Simulation summary

Crystal & Space group & Case & Functional & Remark & Result & measured \\
\hline
In2AlAs3 & Cm & - & r2SCAN & - & lattice constant a 7.292 Å; lattice constant b 12.64 Å; lattice constant c 4.207 Å & - \\
MgZr$_2$As$_2$ & P4/mbm & titanium on the zirconium site (Ti$_{\mathrm{Zr}}$), substitution level 1/12 & r2SCAN & - & lattice constant a 7.323 Å; lattice constant c 3.592 Å; mean distance from the doped site to its 13 nearest neighbours 3.071 Å; change in volume per atom -0.951 % & - \\
TiCoPtCu & Pmmm & - & r2SCAN & - & lattice constant a 3.514 Å; lattice constant b 3.742 Å; lattice constant c 3.920 Å & - \\
Cd$_2$Hg$_3$STe$_4$ & Cm & - & r2SCAN & - & lattice constant a 7.887 Å; lattice constant b 4.553 Å; lattice constant c 18.74 Å & - \\
Ru$_2$CoCu & P$\bar{6}$m2 & - & r2SCAN & - & lattice constant a 2.628 Å; lattice constant c 8.401 Å; density 10.73 g/cm³; mean distance to the nearest neighbour 2.550 Å; shortest distance between two atoms 2.523 Å & - \\
LaZnPS & R$\bar{3}$m & - & HSE06 & - & lattice constant a 4.368 Å; lattice constant c 33.85 Å; density 4.763 g/cm³; mean distance to the nearest neighbour 2.592 Å; shortest distance between two atoms 2.458 Å & - \\
6H-zinc monosulfide & - & mercury on the zinc site (Hg$_{\mathrm{Zn}}$) (site 1 of 3), 16.7% Hg-doped & HSE06 & - & lattice constant a 3.885 Å; lattice constant c 19.18 Å; mean distance from the doped site to its 4 nearest neighbours 2.511 Å; change in volume per atom 4.588 % & - \\
VSnS2Se2 & Pm & P substituting for Se (site 1 of 4), 25% P & r²SCAN+D3(BJ) & - & lattice constant a 6.374 Å; lattice constant b 3.562 Å; lattice constant c 12.15 Å; mean distance from the doped site to its 3 nearest neighbours 2.417 Å; change in volume per atom 3.378 % & - \\
BaW$_2$O$_6$ & C2/m & cesium on the barium site (Cs$_{\mathrm{Ba}}$), substitution level 1/4 & r2SCAN & - & lattice constant a 5.315 Å; lattice constant b 8.958 Å; lattice constant c 5.895 Å; mean distance from the doped site to its 6 nearest neighbours 2.809 Å; change in volume per atom 2.961 % & - \\
K$_2$AcBiSe$_4$ & P2/m & barium on the actinium site (Ba$_{\mathrm{Ac}}$), substitution level 1/4 & r2SCAN & - & lattice constant a 7.683 Å; lattice constant b 4.451 Å; lattice constant c 8.112 Å; mean distance from the doped site to its 6 nearest neighbours 3.215 Å; change in volume per atom 0.728 % & - \\
Al$_6$P$_5$As & C222 & - & r2SCAN & - & lattice constant a 5.514 Å; lattice constant b 16.54 Å; lattice constant c 5.507 Å & - \\
In$_4$GaAl$_2$P$_7$ & Imm2 & - & HSE06 & - & lattice constant a 4.040 Å; lattice constant b 4.038 Å; lattice constant c 40.04 Å & - \\
RhPtPd6 & P4/mmm & - & r2SCAN & - & lattice constant a 3.894 Å; lattice constant c 7.801 Å & - \\
Hf$_3$ZrS$_2$Se$_6$ & Cm & - & r²SCAN+D3(BJ) & - & lattice constant a 12.92 Å; lattice constant b 7.458 Å; lattice constant c 6.147 Å & - \\
barium cobalt tantalate & P$\bar{3}$m1 & - & PBEsol & - & lattice constant a 5.723 Å; lattice constant c 7.044 Å & a = 5.775, c = 7.091 Å (hexagonal (trigonal) triple perovskite, 300 K, powder XRD) \\
Pd$_2$Sn & Pnma & lithium on the tin site (Li$_{\mathrm{Sn}}$), substitution level 1/8 & r2SCAN & - & lattice constant a 5.667 Å; lattice constant b 4.244 Å; lattice constant c 8.199 Å; mean distance from the doped site to its 10 nearest neighbours 2.761 Å; change in volume per atom -2.206 % & - \\
PbSn2ZnSe4 & P1 & - & PBEsol & - & lattice constant a 4.146 Å; lattice constant b 6.783 Å; lattice constant c 8.081 Å; density 6.414 g/cm³; mean distance to the nearest neighbour 2.613 Å; mean distance from Se to its nearest neighbour 2.529 Å & - \\
pentaniobium trisilicide & P6$_3$/mcm & nickel on the silicon site (Ni$_{\mathrm{Si}}$), substitution level 1/12 & r2SCAN & - & lattice constant a 7.545 Å; lattice constant c 5.239 Å; mean distance from the doped site to its 11 nearest neighbours 2.725 Å; change in volume per atom -0.253 % & - \\
AgInSe2 & R-3m & Ca substituting for In, 25% Ca & r2SCAN & - & lattice constant a 4.039 Å; lattice constant c 19.52 Å; mean distance from the doped site to its 6 nearest neighbours 2.908 Å; change in volume per atom 1.850 % & - \\
YSnSe$_2$O & Cmme & - & rVV10 & - & lattice constant a 5.528 Å; lattice constant b 5.568 Å; lattice constant c 15.16 Å & - \\
In$_8$N$_5$P$_3$ & Pm & gallium on the indium site (Ga$_{\mathrm{In}}$) (site 5 of 8), substitution level 1/16 & r2SCAN & - & lattice constant a 6.460 Å; lattice constant b 3.737 Å; lattice constant c 12.37 Å; mean distance from the doped site to its 3 nearest neighbours 2.091 Å; change in volume per atom -1.589 % & - \\
β-dibarium titanate & - & sodium on the barium site (Na$_{\mathrm{Ba}}$) (6-fold site), substitution level 1/8 & PBEsol & - & lattice constant a 6.034 Å; lattice constant b 7.606 Å; lattice constant c 11.87 Å; change in volume per atom -0.168 % & - \\
In$_7$P$_4$As$_2$Sb & Cm & - & r2SCAN & - & lattice constant a 7.413 Å; lattice constant b 4.280 Å; lattice constant c 24.65 Å & - \\
rock-salt zirconium monoarsenide & - & - & r2SCAN & - & lattice constant a 5.461 Å; density 6.777 g/cm³; mean distance to the nearest neighbour 2.730 Å; mean distance from As to its 6 nearest neighbours 2.730 Å & a = 5.434 Å (B1) \\
Ge2Si & P-3m1 & As substituting for Si (next to 3 Ge and 1 Si), 1 in 12 & r2SCAN & - & lattice constant a 3.967 Å; lattice constant c 19.33 Å; mean distance from the doped site to its 4 nearest neighbours 2.495 Å; change in volume per atom 0.677 % & - \\
Y$_2$CuAl$_3$ & P3m1 & zinc on the copper site (Zn$_{\mathrm{Cu}}$), substitution level 1/4 & r2SCAN & - & lattice constant a 4.462 Å; lattice constant c 7.191 Å; mean distance from the doped site to its 10 nearest neighbours 2.981 Å; change in volume per atom 0.193 % & - \\
Zr2Ti4CrN7 & I4/mmm & V substituting for Ti (site 2 of 2), 25% V & PBEsol & not the ground state & lattice constant a 3.053 Å; lattice constant c 29.89 Å; mean distance from the doped site to its 6 nearest neighbours 2.150 Å; change in volume per atom -0.993 % & - \\
stannite Cu2HgSnSe4 & I-42m & Zn substituting for Cu, 1 in 8 & r2SCAN & - & lattice constant a 5.900 Å; lattice constant c 11.51 Å; mean distance from the doped site to its 4 nearest neighbours 2.484 Å; change in volume per atom 1.473 % & - \\
Pd$_5$AuCu$_2$ & I4/mmm & nickel on the copper site (Ni$_{\mathrm{Cu}}$), substitution level 1/8 & r2SCAN & - & lattice constant a 5.452 Å; lattice constant c 7.786 Å; mean distance from the doped site to its 12 nearest neighbours 2.730 Å; change in volume per atom 0.004 % & - \\
Ge$_2$Bi$_2$Te$_5$ & R3m & antimony on the germanium site (Sb$_{\mathrm{Ge}}$) (site 2 of 2), substitution level 1/8 & r²SCAN+rVV10 & - & lattice constant a 4.279 Å; lattice constant c 54.43 Å; mean distance from the doped site to its 3 nearest neighbours 2.949 Å; change in volume per atom 0.992 % & - \\
TiIrPdCu & F$\bar{4}$3m & cobalt on the iridium site (Co$_{\mathrm{Ir}}$), substitution level 1/8 & PBEsol & - & lattice constant a 6.017 Å; mean distance from the doped site to its 8 nearest neighbours 2.552 Å; change in volume per atom -0.873 % & - \\
Hg$_2$Zn$_4$STe$_5$ & Cm & - & r2SCAN & - & lattice constant a 18.97 Å; lattice constant b 4.355 Å; lattice constant c 8.705 Å & - \\